Computed values

When pyrite-type MgSe2 is calculated with PET-OMAD-S (machine-learned potential), the volume is 22.1 Å^3/atom. In the lab, unstrained MgO (rocksalt, Fm-3m) shows a highest zone-centre phonon of 401 cm⁻¹ (powder, IR absorption). When magnesium oxide (MgO) (-0.8% uniaxial strain along [001]) is calculated with GGA-PBEsol (remark: without LO-TO splitting), the highest-frequency Γ mode without LO–TO splitting is 420 1/cm. In the lab, LaH2 (Fm-3m) shows a volume of 15.17 Å³/atom (diffraction). We ran SevenNet-0 (machine-learned potential) on fluorite-type LaH2 [Fm-3m] and found that its volume is 15.0 Å^3/atom. When BAlP2 [R3m] is calculated with TPSS, the average electron effective mass is 0.32 m0.